r2SCAN run on zinc-blende AlAs (F-43m) finished: calculated widest gap near the Fermi level = 1.812 eV, calculated gap between filled and empty levels = 1.812 eV; vs experimental value: band gap = 2.16 eV
HSE06@PBE run on hexagonal mercuric oxide (P3121), neutral mercury vacancy, simulation box of 24 atoms (remark: doubtful) finished: calculated widest gap near the Fermi level = 0.834 eV; vs experimental value: undoped HgO (Pnma): band gap = 2.2 eV (at an unstated temperature)
LAK run on Al2As2Ga3P3 (Cm), indium-for-gallium substitution (next to 4 As), 1 of 9 replaced finished: calculated widest gap near the Fermi level = 1.753 eV, calculated gap between filled and empty levels = 1.753 eV
r2SCAN run on SnGe4SiN8 (C2/m), neutral Si-on-Ge antisite (6-fold site), 28-atom cell finished: calculated widest gap near the Fermi level = 1.942 eV, calculated gap between filled and empty levels = 1.942 eV
HSE06 run on SiGe (P3m1), P substituting for Si (site 4 of 6), 1 in 18 finished: calculated widest gap near the Fermi level = 0.523 eV, net spin moment of the cell = 1 μB, largest spin moment on one atom = 0.044 μB; vs experimental value: Si0.5Ge0.5 (alloy, amorphous): optical gap = 1.45 eV (film, hydrogenated a-Si,Ge:H, about 50 at.% Ge, glow discharge, Tauc plot)
PBEsol run on Pb3SeTe2 (P-3m1), neutral Pb vacancy (next to 3 Se and 3 Te), 24-atom cell finished: calculated widest gap near the Fermi level = 0.644 eV, calculated gap between filled and empty levels = 0.000 eV
PBE+D3(BJ) run on rock-salt RbI (Fm-3m), neutral Rb vacancy, 32-atom cell finished: calculated widest gap near the Fermi level = 3.662 eV, calculated gap between filled and empty levels = 0.000 eV; vs experimental value: undoped RbI (rocksalt, Fm-3m): band gap = 6.1 eV
HSEsol run on Al3In2N6Sc (P3m1), neutral oxygen at an interstitial site, simulation box of 36 atoms finished: calculated widest gap near the Fermi level = 1.968 eV, calculated gap between filled and empty levels = 1.968 eV
HSE06@PBE run on ordered GeSe0.5Te0.5 (Cm) (remark: doubtful: the step to a band edge, which was taken from another method's bands, may not hold here) finished: calculated widest gap near the Fermi level = 0.697 eV, calculated gap between filled and empty levels = 0.697 eV
r2SCAN run on CuPt-ordered GaAlAs2 (R3m), Sn substituting for Ga, 1 in 7 finished: calculated widest gap near the Fermi level = 1.087 eV, calculated gap between filled and empty levels = 0.000 eV
GFN1-xTB (tight binding) run on SnSi7C8 (F-43m), As substituting for C (next to 4 Si), 12.5% As finished: calculated widest gap near the Fermi level = 0.539 eV, calculated gap between filled and empty levels = 0.000 eV
HSE06@PBE run on ordered Mg0.2Zn0.8O (R3m), neutral oxygen vacancy (site 1 of 5), simulation box of 30 atoms finished: calculated widest gap near the Fermi level = 1.436 eV, calculated gap between filled and empty levels = 1.436 eV; vs experimental value: Mg0.2Zn0.8O (wurtzite, P63mc): band gap = 3.58 eV (film, 300 K, UV-Vis transmittance and reflectance)